[DFT (PBEsol)] GaP: lattice parameter along the a axis = 5.435 Å, theoretical density = 4.165 g cm⁻³, average nearest-neighbour interatomic distance = 2.354 Å [observed: a = 5.451 Å (cubic, 300 K), density = 4130 kg/m³ (cubic -43m)]
[DFT (PBEsol)] CuGaSSe (space group Cc): lattice parameter along the a axis = 7.676 Å, lattice constant b = 7.677 Å, cell length c = 6.590 Å, theoretical density = 5.115 g cm⁻³, average nearest-neighbour interatomic distance = 2.303 Å, lattice parameter β (conventional cell) = 125.2 °
[PBE+D3(BJ)] TiMoS2Se2 (space group P3m1, no. 156): lattice parameter along the a axis = 3.287 Å, cell length c = 24.35 Å, theoretical density = 5.331 g cm⁻³, average nearest-neighbour interatomic distance = 2.464 Å, minimum distance from S to its nearest neighbors = 2.393 Å, longest S–X distance (X = first-shell neighbor) = 2.425 Å
[r2SCAN meta-GGA] Pb2ZrSnO6 (space group Pmm2), +1.5% uniaxial strain along [100]: lattice parameter along the a axis = 4.199 Å, lattice constant b = 5.797 Å, cell length c = 5.893 Å, theoretical density = 8.338 g cm⁻³, average nearest-neighbour interatomic distance = 2.113 Å, minimum distance from Zr to its nearest neighbors = 2.033 Å
[DFT (PBE)] Y4FeGa12 (space group Im-3m, no. 229): lattice parameter along the a axis = 8.608 Å [observed: a = 8.565 Å]
[DFT (PBE)] Li7TaO6 (space group R3, no. 146): lattice parameter along the a axis = 5.573 Å, cell length c = 14.71 Å, theoretical density = 4.098 g cm⁻³, average nearest-neighbour interatomic distance = 1.936 Å
[DFT (PBEsol)] Ti2CN (space group P4/mmm, no. 123): lattice parameter along the a axis = 3.004 Å, cell length c = 4.249 Å, theoretical density = 5.275 g cm⁻³, average nearest-neighbour interatomic distance = 2.124 Å, minimum distance from Ti to its nearest neighbors = 2.124 Å, longest Ti–X distance (X = first-shell neighbor) = 2.124 Å
[PBE+D3(BJ)] TaWS4 (space group P-6m2, no. 187): lattice parameter along the a axis = 3.228 Å, cell length c = 12.02 Å, theoretical density = 7.546 g cm⁻³, average nearest-neighbour interatomic distance = 2.437 Å, minimum distance from W to its nearest neighbors = 2.422 Å, longest W–X distance (X = first-shell neighbor) = 2.422 Å
[DFT (PBE)] Al2TaNbO8 (space group Cm, no. 8): lattice parameter along the a axis = 16.18 Å, lattice constant b = 3.614 Å, cell length c = 5.033 Å, theoretical density = 5.145 g cm⁻³, average nearest-neighbour interatomic distance = 1.846 Å, lattice parameter β (conventional cell) = 90.05 °
[DFT (PBE)] tetragonal perovskite PbTiO3: lattice parameter along the a axis = 3.840 Å, cell length c = 4.774 Å, theoretical density = 7.148 g cm⁻³, average nearest-neighbour interatomic distance = 1.990 Å, minimum distance from O to its nearest neighbors = 1.742 Å, longest O–X distance (X = first-shell neighbor) = 1.992 Å [observed: a = 3.902, c = 4.156 Å (tetragonal perovskite, single crystal, 298 K, neutron diffraction), density = 7.82 g/cm³ (macedonite, tetragonal, natural mineral)]
[DFT (PBE)] ZrCrN2 (space group P-6m2): lattice parameter along the a axis = 3.064 Å, cell length c = 5.211 Å
[DFT (PBE)] AlSb: lattice parameter along the a axis = 6.225 Å, theoretical density = 4.096 g cm⁻³, average nearest-neighbour interatomic distance = 2.695 Å [observed: a = 6.13 Å (single crystal, 300 K), density = 4.26 g/cm³ (cubic, 298 K)]
[r2SCAN meta-GGA] MoRu9 (space group P-6m2): lattice parameter along the a axis = 2.715 Å, cell length c = 21.46 Å, theoretical density = 12.19 g cm⁻³, average nearest-neighbour interatomic distance = 2.647 Å, minimum distance from Ru to its nearest neighbors = 2.631 Å, longest Ru–X distance (X = first-shell neighbor) = 2.723 Å
[DFT (PBEsol)] La3FeAl2O9 (space group P4/mmm, no. 123), -1% biaxial strain in the (001) plane: lattice parameter along the a axis = 3.735 Å, cell length c = 11.47 Å, theoretical density = 6.959 g cm⁻³, average nearest-neighbour interatomic distance = 2.028 Å, minimum distance from La to its nearest neighbors = 2.641 Å, longest La–X distance (X = first-shell neighbor) = 2.682 Å
[rev-vdW-DF2] AlBN2 (space group P-6m2, no. 187): lattice parameter along the a axis = 2.874 Å, cell length c = 7.422 Å, theoretical density = 2.059 g cm⁻³, average nearest-neighbour interatomic distance = 1.659 Å
[rev-vdW-DF2] HfPtSe4 (space group P-3m1, no. 164), -1.5% biaxial strain in the (0001) plane: lattice parameter along the a axis = 3.680 Å, cell length c = 11.68 Å, theoretical density = 8.358 g cm⁻³, average nearest-neighbour interatomic distance = 2.590 Å, minimum distance from Pt to its nearest neighbors = 2.516 Å, longest Pt–X distance (X = first-shell neighbor) = 2.516 Å